Calculated properties

## trigonal ordered W0.375Mo0.625N in P3m1, #156, (0001) biaxial strain, ε = +1%
GGA-PBE results
lattice constant a: 5.803 Å
lattice constant c: 5.659 Å
density: 11.50 g/cm³
mean distance to the nearest neighbour: 2.165 Å
shortest distance from N to its first shell of neighbours: 2.150 Å
longest distance from N to its first shell of neighbours: 2.259 Å

## W3MoO12 in Pmm2, -4.5% biaxial strain in the (001) plane
GGA-PBEsol results
lattice constant a: 5.080 Å
lattice constant b: 10.17 Å
lattice constant c: 4.226 Å
density: 6.388 g/cm³
mean distance to the nearest neighbour: 1.789 Å
shortest distance from Mo to its first shell of neighbours: 1.699 Å

## rhombohedral MgB2ZrO6 in R-3, #148, (0001) biaxial strain, ε = -2.25%
GGA-PBEsol results
lattice constant a: 4.649 Å
lattice constant c: 15.42 Å
density: 4.024 g/cm³
mean distance to the nearest neighbour: 1.518 Å
shortest distance from Zr to its first shell of neighbours: 2.093 Å
longest distance from Zr to its first shell of neighbours: 2.093 Å

## trigonal ordered Sn0.75Si0.75Ge0.5C in P3m1, #156, at 20 gigapascals
GGA-PBE results
lattice constant a: 3.179 Å
lattice constant c: 19.66 Å
density: 6.117 g/cm³
mean distance to the nearest neighbour: 2.061 Å
shortest distance from Sn to its first shell of neighbours: 2.042 Å
longest distance from Sn to its first shell of neighbours: 3.179 Å

## trigonal ordered MoS0.5Se1.5 in P3m1, #156, (0001) biaxial strain, ε = -1%
r2SCAN+D3(BJ) results
lattice constant a: 3.234 Å
lattice constant c: 12.89 Å
density: 6.555 g/cm³
mean distance to the nearest neighbour: 2.479 Å
shortest distance from S to its first shell of neighbours: 2.408 Å
longest distance from S to its first shell of neighbours: 2.408 Å

## tetragonal ordered Ba0.5Sr0.5F2 in P4/nmm, #129
GGA-PBEsol results
lattice constant a: 4.196 Å
lattice constant c: 11.97 Å
density: 4.741 g/cm³
mean distance to the nearest neighbour: 2.562 Å
shortest distance from Sr to its first shell of neighbours: 2.527 Å
longest distance from Sr to its first shell of neighbours: 2.532 Å

## orthorhombic CoNiB in Ima2, #46
GGA-PBEsol results
lattice constant a: 4.157 Å
lattice constant b: 4.916 Å
lattice constant c: 4.921 Å
density: 8.482 g/cm³
mean distance to the nearest neighbour: 2.092 Å

## monoclinic PtPd2NiSi4 in Pm, #6, (010) biaxial strain, ε = +2%
GGA-PBEsol results
lattice constant a: 5.549 Å
lattice constant b: 3.367 Å
lattice constant c: 6.055 Å
density: 8.500 g/cm³
mean distance to the nearest neighbour: 2.387 Å
shortest distance from Ni to its first shell of neighbours: 2.357 Å

## trigonal MnNiAs2 in P-3m1, #164
GGA-PBE results
remark: not the ground state
lattice constant a: 3.573 Å
lattice constant c: 5.410 Å
density: 7.313 g/cm³
mean distance to the nearest neighbour: 2.453 Å

## Ta3Mo3N4 in P4mm, -0.5% uniaxial strain along [110]
GGA-PBE results
lattice constant a: 3.037 Å
lattice constant c: 12.67 Å
density: 12.60 g/cm³
mean distance to the nearest neighbour: 2.170 Å
shortest distance from N to its first shell of neighbours: 2.137 Å
longest distance from N to its first shell of neighbours: 2.281 Å

## trigonal BaK2S2 in P-3m1, #164, uniaxial strain ∥ [11-20]: -0.5%
GGA-PBEsol results
lattice constant a: 4.804 Å
lattice constant c: 7.937 Å
density: 2.937 g/cm³
mean distance to the nearest neighbour: 3.071 Å
shortest distance from S to its first shell of neighbours: 3.027 Å
longest distance from S to its first shell of neighbours: 3.317 Å

## orthorhombic MoIrSiGe in Pmm2, #25, at 9 gigapascals
r²SCAN results
lattice constant a: 2.996 Å
lattice constant b: 4.239 Å
lattice constant c: 12.78 Å
density: 11.94 g/cm³
mean distance to the nearest neighbour: 2.572 Å
shortest distance from Si to its first shell of neighbours: 2.552 Å

## cubic perovskite lead metastannate, at 2 gigapascals
GGA-PBEsol results
lattice constant a: 4.051 Å
density: 9.343 g/cm³
mean distance to the nearest neighbour: 2.193 Å
shortest distance from Sn to its first shell of neighbours: 2.025 Å
longest distance from Sn to its first shell of neighbours: 2.025 Å
change in volume: -1.163 %
experiment: PbSnO3 (phase not stated) at ambient pressure: density = 8.1 g/cm³

## orthorhombic FeCo7 in Cmm2, #35, uniaxial strain ∥ [010]: +2%
GGA-PBE results
lattice constant a: 4.965 Å
lattice constant b: 8.293 Å
lattice constant c: 4.298 Å
density: 8.790 g/cm³
mean distance to the nearest neighbour: 2.475 Å
shortest distance from Co to its first shell of neighbours: 2.473 Å

## t-hafnium oxide, (001) biaxial strain, ε = -1.6%
GGA-PBEsol results
lattice constant a: 3.495 Å
lattice constant c: 5.169 Å
density: 11.07 g/cm³
mean distance to the nearest neighbour: 2.041 Å
shortest distance from Hf to its first shell of neighbours: 2.041 Å
longest distance from Hf to its first shell of neighbours: 2.041 Å
experiment: unstrained HfO2 (phase not stated): density = 10.108 g/cm³ (X-ray diffraction)

## orthorhombic MgPb2S2Se in Immm, #71
GGA-PBE results
lattice constant a: 4.070 Å
lattice constant b: 5.889 Å
lattice constant c: 12.50 Å
density: 6.450 g/cm³
mean distance to the nearest neighbour: 2.828 Å
shortest distance from Mg to its first shell of neighbours: 2.692 Å

## TaNb2AsP2 in Cm
GGA-PBE results
lattice constant a: 12.03 Å
lattice constant b: 3.379 Å
lattice constant c: 10.16 Å
density: 8.444 g/cm³
mean distance to the nearest neighbour: 2.554 Å
β of the conventional cell: 106.3 °

## trigonal Co3Cu in P-3m1, #164, (11-20) biaxial strain, ε = -1.5%
GGA-PBEsol results
lattice constant a: 2.444 Å
lattice constant c: 15.87 Å
density: 9.595 g/cm³
mean distance to the nearest neighbour: 2.403 Å
shortest distance from Co to its first shell of neighbours: 2.383 Å
longest distance from Co to its first shell of neighbours: 2.501 Å

## body-centered cubic gold
GGA-PBEsol results
lattice constant a: 3.262 Å

## B-Ta2O5 in C2/c, +0.75% biaxial strain in the (010) plane
r²SCAN results
lattice constant a: 12.95 Å
lattice constant b: 4.842 Å
lattice constant c: 5.579 Å
density: 8.639 g/cm³
mean distance to the nearest neighbour: 1.898 Å
shortest distance from O to its first shell of neighbours: 1.845 Å
experiment: Ta2O5 (C2/c): a = 12.785, b = 4.854, c = 5.528 Å (X-ray powder diffraction, on the paper's own axes); unstrained Ta2O5 (phase not stated): density = 8.2 g/cm³ (given as specific gravity)

## monoclinic Mg5CdO6 in C2/m, #12
GGA-PBEsol results
lattice constant a: 15.87 Å
lattice constant b: 3.038 Å
lattice constant c: 5.287 Å
density: 4.559 g/cm³
mean distance to the nearest neighbour: 2.111 Å
β of the conventional cell: 109.4 °

## rhombohedral copper gallium oxide in R3m, #160, uniaxial strain ∥ [11-20]: +1.5%
GGA-PBEsol results
lattice constant a: 3.233 Å
lattice constant c: 15.54 Å
density: 5.784 g/cm³
mean distance to the nearest neighbour: 1.897 Å
shortest distance from Ga to its first shell of neighbours: 1.846 Å
longest distance from Ga to its first shell of neighbours: 1.964 Å
experiment: unstrained CuGaO2 (R-3m): density = 6.034 g/cm³ (X-ray)

## rhombohedral TiSi3O8 in R-3m, #166, (11-20) biaxial strain, ε = -2.25%
GGA-PBEsol results
lattice constant a: 5.324 Å
lattice constant c: 52.67 Å
density: 1.959 g/cm³
mean distance to the nearest neighbour: 1.618 Å
shortest distance from Si to its first shell of neighbours: 1.593 Å
longest distance from Si to its first shell of neighbours: 1.631 Å

## monoclinic zirconium tetrachloride in P2/c, #13
PBE+D3(BJ) results
lattice constant a: 6.300 Å
lattice constant b: 7.372 Å
lattice constant c: 6.195 Å
density: 2.841 g/cm³
mean distance to the nearest neighbour: 2.392 Å
β of the conventional cell: 108.8 °
experiment: a = 6.361, b = 7.407, c = 6.256 Å (X-ray diffraction, on the paper's own axes), density = 2.803 g/cm³ (monoclinic, 288 K)

## hexagonal VMoS2Se2 in P-6m2, #187
PBE+D3(BJ) results
lattice constant a: 3.207 Å
lattice constant c: 12.26 Å
density: 5.612 g/cm³
mean distance to the nearest neighbour: 2.436 Å
shortest distance from Se to its first shell of neighbours: 2.461 Å
longest distance from Se to its first shell of neighbours: 2.461 Å

## trigonal Sr5Mn5O14 in P-3m1, #164
PBE+U results
lattice constant a: 5.649 Å
lattice constant c: 11.72 Å

## HfMo3N4 in C2/m
GGA-PBE results
lattice constant a: 12.46 Å
lattice constant b: 2.941 Å
lattice constant c: 5.014 Å
density: 10.28 g/cm³
mean distance to the nearest neighbour: 2.186 Å
β of the conventional cell: 113.3 °

## CuAlTe2 in P3m1, -3% biaxial strain in the (0001) plane
GGA-PBEsol results
lattice constant a: 4.107 Å
lattice constant c: 7.093 Å
density: 5.541 g/cm³
mean distance to the nearest neighbour: 2.521 Å
shortest distance from Al to its first shell of neighbours: 2.549 Å
longest distance from Al to its first shell of neighbours: 2.679 Å
experiment: unstrained CuAlTe2 (chalcopyrite, I-42d): density = 5.5 g/cm³

## tetragonal thallium metaphosphate in P-42_1c, #114, uniaxial strain ∥ [001]: +0.5%
GGA-PBEsol results
lattice constant a: 7.569 Å
lattice constant c: 11.13 Å
density: 5.904 g/cm³
mean distance to the nearest neighbour: 1.773 Å
shortest distance from P to its first shell of neighbours: 1.497 Å
longest distance from P to its first shell of neighbours: 1.625 Å
experiment: unstrained TlPO3 (P-421c): a = 7.635, c = 11.087 Å

## Sr2HfMnO6 in P4/mmm
GGA-PBEsol results
remark: not the ground state
lattice constant a: 3.988 Å
lattice constant c: 7.795 Å
density: 6.758 g/cm³
mean distance to the nearest neighbour: 2.087 Å
shortest distance from Hf to its first shell of neighbours: 1.994 Å
longest distance from Hf to its first shell of neighbours: 2.063 Å

## tetragonal SrC2 in I4/mmm, -1.5% uniaxial strain along [110]
GGA-PBE results
lattice constant a: 4.094 Å
lattice constant c: 6.814 Å
density: 3.248 g/cm³
mean distance to the nearest neighbour: 1.766 Å
shortest distance from C to its first shell of neighbours: 1.262 Å
longest distance from C to its first shell of neighbours: 1.262 Å
experiment: unstrained SrC2 (C11, I4/mmm): a = 4.12, c = 6.69 Å; unstrained SrC2 (tetragonal, I4/mmm): density = 3.2 g/cm³

## rhombohedral NaYbSe2 in R-3m, #166
GGA-PBE results
lattice constant a: 4.080 Å
lattice constant c: 21.00 Å
density: 5.827 g/cm³
mean distance to the nearest neighbour: 2.887 Å
experiment: a = 4.057, c = 20.772 Å (298 K, diffraction)